HSE06 predicts that LaAgSeTe (R-3m) has a calculated band gap of 2.21 eV. HSE06 predicts that Y5Sc3As8 (R-3m) has a calculated band gap of 0.00 eV. Experimentally, bulk SrBiO2Cl (Cmcm) has a band gap of 3.5 eV (powder). PBEsol predicts that a (010)-oriented SrBiO2Cl surface (P21/m) (film thickness 6.3 Å) has a calculated band gap of 3.23 eV. HSE06 gives a (100)-oriented MgIrZn2 surface (I4/mmm) (film thickness 3.8 Å) a calculated band gap of 0.00 eV. HSEsol predicts that Ba2CdSb2 (Cmc21) has a calculated band gap of 0.97 eV. HSE06 predicts that a (11-20)-oriented In4NP3 surface (P3m1) (film thickness 10.0 Å) has a calculated band gap of 1.24 eV. r²SCAN gives a (010)-oriented Pd3Ge surface (Pnma) (film thickness 7.8 Å) a calculated band gap of 0.00 eV. Experimentally, As2SSe2 (amorphous) has an optical gap of 1.62 eV (298 K, glass; edge at 15% transmission, 0.178 cm thick (absorption about 8 cm-1), optical transmission). r²SCAN+D3(BJ) gives As2SSe2 (R-3m) a calculated band gap of 0.62 eV. HISS predicts that a (100)-oriented Ag2SiSe3 surface (Cmc21) (film thickness 12.0 Å) has a calculated band gap of 2.58 eV. r²SCAN0 gives Sb2Ga2O4SeS (I4mm) a calculated band gap of 2.51 eV. HSE06 gives CsAuTeSe2 (C2/c) a calculated band gap of 2.00 eV. PBEsol predicts that a (10-10)-oriented YCuIn surface (P-62m) (film thickness 6.4 Å) has a calculated band gap of 0.00 eV. PBEsol+DMFT predicts that a sheet of Mn3PtS8 (R-3m) (1L nanosheet) has a calculated band gap of 0.88 eV. HSE06 predicts that a (001) film of MoRu6 (≈12-Å-thick layer, film plane {210} in the underlying cubic frame, outermost Ru exchanged for Ni) has a calculated band gap of 0.00 eV. GAM predicts that Au3Cu5 (Cmmm) has a calculated band gap of 0.00 eV. HSE12 gives a sheet of AsP3 (Pm) (4 layers) (remark: doubtful: the cells may differ in a second way, such as a distortion that only some of them made, so their differences needn't come from the stated change) a calculated band gap of 0.00 eV. HSE12s gives a (001)-oriented Ba2AuO4 surface (I4/mmm) (film thickness 6.4 Å) a calculated band gap of 0.00 eV. mBEEF gives V6AsP (Pm-3) a calculated band gap of 0.00 eV. SG4 predicts that the (10-11) surface of Sc6BiO12 (R-3) (11.9 Å film) has a calculated band gap of 0.00 eV. r²SCAN predicts that a (001) film of CaPd2Sn (~11 Å thick, indexed on the ordered crystal's axes) has a calculated band gap of 0.00 eV. sX-LDA predicts that the (100) surface of MgCd2O3 (Cmc21) (10.5 Å film) has a calculated band gap of 2.26 eV. HSE06+D3(BJ) gives a sheet of Zr2TaSe6 (C2/m) (2 layers) a calculated band gap of 0.00 eV. vdW-DF-C09 predicts that a (100)-oriented Hf2Nb3TiC6 surface (C2/m) (film thickness 14.3 Å) has a calculated band gap of 0.00 eV. HSE12 predicts that FeAuSb4 (P21/c) has a calculated band gap of 0.00 eV. HSE06 predicts that the (101) surface of Li6S2Se (I4/mmm) (11.9 Å film) has a calculated band gap of 4.35 eV. PBEsol predicts that Ti4N5 (I4/m) has a calculated band gap of 0.00 eV. HSE06 predicts that a (110)-oriented MgAgCuIn surface (F-43m) (film thickness 6.9 Å) has a calculated band gap of 0.00 eV. HSE06 predicts that a (11-20)-oriented Sc4IrCu2In surface (R-3m) (film thickness 7.0 Å) has a calculated band gap of 0.00 eV. HSE06 gives a (100)-oriented Co3Ag2Cu2 surface (I4mm) (film thickness 5.3 Å) a calculated band gap of 0.00 eV. rMS-RPBEl predicts that a (100)-oriented MgBiS2Br surface (C2/m) (film thickness 18.9 Å) has a calculated band gap of 1.54 eV. v2-sregTM predicts that EuCoRuSi2 (I-4m2) has a calculated band gap of 0.00 eV. HSE06 gives a (100) film of Co3PtNi2 (around 11 Å in thickness, indices relative to the ordered structure's axes, outermost Ni exchanged for Pd) a calculated band gap of 0.00 eV.